[rev-vdW-DF2] Sb2 Se1 Te2 (space group C2/m): atomic volume = 30.9 Å^3/atom; vs measured: Sb2 Se1 Te2 (R-3m): volume 30.32 Å³/atom (302 K, diffraction)
[EAM (force field)] Ag1 Au3 Pd20 (space group I4/mmm): atomic volume = 15.1 Å^3/atom
[PET-OMAD-S (machine-learned potential)] Mo3 Ta1 W1 (space group Cm): atomic volume = 15.8 Å^3/atom
[r2SCAN] As4 V1 (space group C2/c): atomic volume = 19.3 Å^3/atom
[rVV10] Br6 Li2 Th1 (space group P-31m): atomic volume = 29.3 Å^3/atom
[PBEsol] Co4V2SiGe3 (space group Amm2) (remark: doubtful): atomic volume = 13.0 Å^3/atom
[PBEsol] Ge2 S1 Te2 (space group Cmc2_1): atomic volume = 24.8 Å^3/atom
[r2SCAN] Hf3 Ni2 Ru4 Sc3 (space group I4/mmm): atomic volume = 16.3 Å^3/atom
[PBEsol] In2AlGaSe4 (space group Pm): atomic volume = 23.7 Å^3/atom
[MACE-MPA-0 (machine-learned potential)] Ba2CaFeO6 (space group Fm-3m): atomic volume = 14.5 Å^3/atom
[PBEsol] Mo4CoGaSe2S6 (space group R3m): atomic volume = 17.5 Å^3/atom
[PET-MAD-S 1.6 (machine-learned potential)] zinc-blende BePo (space group F-43m): atomic volume = 25.0 Å^3/atom
[SevenNet-0 (machine-learned potential)] scandium disilicate (Sc2Si2O7) (space group P2_1/c): atomic volume = 11.7 Å^3/atom; vs measured: Sc2Si2O7 (C2/m): volume 11.47 Å³/atom (diffraction)
[r2SCAN] Ca1 Cs1 I1 O6 Sr1 (space group R3): atomic volume = 17.1 Å^3/atom
[PET-MAD-S 1.6 (machine-learned potential)] Ag2 C2 N2 S1 Te1 (space group Pmn2_1): atomic volume = 23.0 Å^3/atom
[r2SCAN] Au2 Hg3 Y2 (space group C2/m): atomic volume = 22.8 Å^3/atom
[r2SCAN] Cu1 Mg3 Si2 Y3 (space group P-62m): atomic volume = 21.2 Å^3/atom
[r2SCAN] Y2Se3 (space group R-3c): atomic volume = 28.9 Å^3/atom
[PBEsol] Co1 Si1 Zr1 (space group P2_1/m): atomic volume = 14.4 Å^3/atom
[r²SCAN+D3(BJ)] AsSeBr (space group P21/m): atomic volume = 26.6 Å^3/atom
[HISS] A15 trichromium silicide: atomic volume = 10.8 Å^3/atom; vs measured: volume 11.81 Å³/atom (diffraction)
[r2SCAN] γ-SrRh2As2: atomic volume = 19.9 Å^3/atom
[PBEsol] Hg1 Mg2 Se4 Zn1 (space group I-42m): atomic volume = 25.7 Å^3/atom
[r2SCAN] Ni5SiAs (space group P4/mmm): atomic volume = 11.6 Å^3/atom